Calculated properties

Formula; Symmetry; Case; Method; Remark; Result; experiment
L1₂-ordered Pt₃Ag; -; Zr substituting for Pt, 1 of 24 replaced; DFT-r2SCAN; doubtful; substitution energy -3.5 eV; -
dibismuth tetroxide (BiO₂); C2/c; -; DFT-r2SCAN; -; "lattice constant a 12.42 Å; lattice constant b 5.164 Å; lattice constant c 5.605 Å; density 9.336 g/cm³; mean distance to the nearest neighbour 2.109 Å; β of the conventional cell 107.5 °"; a = 12.367, b = 5.118, c = 5.567 Å (powder diffraction, on the paper's own axes)
HfRh₆SiP₃; P6̄; -; MS-B86bl; -; density of states within about 0.4 eV of the Fermi level 0.440 states/eV per atom; -
Sc₈SiAs₃Te₄; R3̄m; I substituting for Te (site 1 of 2), 1 of 8 replaced; DFT-HSE06; -; density of states within about 0.4 eV of the Fermi level 0.347 states/eV per atom; -